First-principles data

We ran PET-OMat-S+D3(BJ) (machine-learned potential) on trigonal ordered Hg₀.₂₅Zn₀.₇₅S [P3m1] and found that its formation energy is -0.68 eV per atom.
We ran rVV10 on rhombohedral PbSb₂S₂Te₂ [R-3m] and found that its formation energy is -0.35 eV per atom.
When monoclinic intermetallic Ta₃W₂Ru₅ [P2/m] (+2% biaxial strain in the (001) plane) is calculated with r²SCAN, the calculated band gap is 0.00 eV.
We ran PBEsol on rhombohedral potassium cadmium arsenide KCd₄As₃ [R-3m] and found that its formation energy is -0.21 eV per atom.
When RuNiCuAl [P4mm] is calculated with SevenNet-0 (machine-learned potential) (remark: doubtful: it relaxed to a cell whose proportions differ from the given one's by over 8%; without LO-TO splitting), the highest zone-center phonon is 320 cm⁻¹.
When KMgScN2 [P-4m2] is calculated with r²SCAN (remark: without LO-TO splitting), the highest zone-center phonon is 507 cm⁻¹.
We ran HSE06@PBE on monoclinic ordered InSe₀.₅S₀.₅ [P2₁/m] and found that its calculated smallest direct gap is 1.829 eV.
We ran r²SCAN on orthorhombic zirconium tantalum titanium silicide ZrTaTi₆Si₈ [Pmm2] (at 8 GPa) and found that its volume is 14.3 Å³ per atom.
We ran MS2 on hexagonal intermetallic SrLa [P-6m2] and found that its density of states within about 0.2 eV of the Fermi level is 1.643 states/eV per atom and its mean Fermi velocity is 2.365 10⁵ m/s.
When IrCu3 [Cmmm] (at 8 GPa) is calculated with LDA, the volume is 11.7 Å³ per atom.
We ran PBEsol on orthorhombic titanium tungsten silicide TiWSi₄ [F222] and found that its density of states within about 0.2 eV of the Fermi level is 0.334 states/eV per atom.
We ran PBE on a two-dimensional structure of ordered W₀.₅Mo₀.₅Te₂ (+2.4% biaxial strain in its plane) and found that its electron affinity is 4.03 eV.
When orthorhombic Ga₃P₂As [Imm2] (-2.4% uniaxial strain along [001]) is calculated with r²SCAN, the volume is 21.1 Å³ per atom.
We ran r²SCAN on Sn2GeGa5 [P3m1] and found that its lattice constant a is 4.118 Å, its lattice constant c is 13.08 Å, its density is 5.695 g/cm³ and its mean distance to the nearest neighbour is 2.614 Å.
When trigonal NbSiCSn [P3m1] is calculated with PBE, the density of states within about 0.2 eV of the Fermi level is 0.735 states/eV per atom.
When PbSnO3 [P4mm] is calculated with RPBE, the calculated band gap is 1.41 eV. Experimentally, PbSnO3 (Fd-3m) has a band gap of 2.8 eV (powder, UV-vis diffuse reflectance).
We ran LDA on trigonal Sn₂Si₆C₅Ge₃ [P3m1] (+4.5% shear strain between [1-100] and [0001]) and found that its density of states within about 0.4 eV of the Fermi level is 0.171 states/eV per atom.
We ran PBE on monoclinic platinum nickel silicide PtNiSi₂ [Cc] and found that its volume is 13.9 Å³ per atom.
We ran PBE on orthorhombic ordered Na₀.₅Li₀.₅SbSe₂ [Pmm2] (+1% uniaxial strain along [001]) and found that its electron effective mass is 0.06 electron masses.
We ran PBE on rock-salt zirconium(III) nitride and found that its density of states within about 0.2 eV of the Fermi level is 0.339 states/eV per atom, its mean Fermi velocity is 10.06 10⁵ m/s, its shear modulus (Hill average) is 150.8 GPa, its Young's modulus (Hill average) is 376.7 GPa, its elastic constant C11 is 533.8 GPa and its elastic constant C12 is 108.4 GPa. Measurements on it find a shear modulus of 159 GPa (NaCl type), a Young's modulus of 340 GPa (sound velocity), a C11 of 471 GPa (rock salt) and a C12 of 88 GPa (rock salt).
When tetragonal intermetallic FeCoPt₂ [I-4m2] is calculated with MACE-MPA-0 (machine-learned potential), the formation energy is -0.14 eV per atom.
We ran PET-OMAD-S (machine-learned potential) on rhombohedral ordered CdS₀.₅Se₀.₅ [R-3m] and found that its volume is 21.0 Å³ per atom.
When trigonal intermetallic AgCu₂In [P3m1] is calculated with vdW-DF-cx (remark: doubtful), the density of states within about 0.2 eV of the Fermi level is 0.278 states/eV per atom.
When In5AlAs6 [Cm] (on the lattice of In5AlSb6) is calculated with r²SCAN, the calculated band gap is 0.00 eV.
When a sheet of GeWTe3 (on the lattice of GeCrTe3) is calculated with r²SCAN, the ionization energy is 4.53 eV.
When monoclinic AlB₂N₃ [Cm] (+2% uniaxial strain along [001]) is calculated with r²SCAN, the calculated band gap is 3.47 eV.
We ran SCAN on orthorhombic intermetallic Fe₂CoPt₃Ni₂ [Pmm2] (remark: doubtful: it includes the strain energy of another functional's geometry) and found that its formation energy is -0.34 eV per atom.
We ran PBEsol on monoclinic Li₂CdSiO₄ [C2/m] (+2.4% biaxial strain in the (001) plane, other dimensions held) and found that its hole mass (harmonic mean over directions) is 1.311 m_e, its energy relative to the unstrained cell is 7.721 meV/atom and its mean in-plane stress, positive in tension is 5.437 GPa.
We ran PBEsol on tetragonal yttrium platinum indium phosphide YPt₂InP [P4/nmm] and found that its density of states within about 0.2 eV of the Fermi level is 0.653 states/eV per atom.
When monoclinic Rb₁₂IClBr₁₀ [C2/m] is calculated with TPSS, the calculated band gap is 4.10 eV.
When TiSi4C5 [R3m] is calculated with GFN1-xTB (tight binding), the bulk modulus is 193 GPa.
We ran PBE on triclinic ordered Sn₀.₅Ge₀.₅Sb₂Te₄ [P1] and found that its calculated smallest direct gap is 0.208 eV.